First-principles data

| crystal | space group | case | lab value | theory | computed lowest direct bandgap [eV] |
|---|---|---|---|---|---|
| ordered Cd0.2Zn0.8Se | I-4m2 | (001) biaxial strain, ε = -1.2% | Cd0.2Zn0.8Se (alloy, zincblende, F-43m): band gap 2.37 eV (film, 300 K, spectroscopic ellipsometry) | DFT-PBE | 0.924 |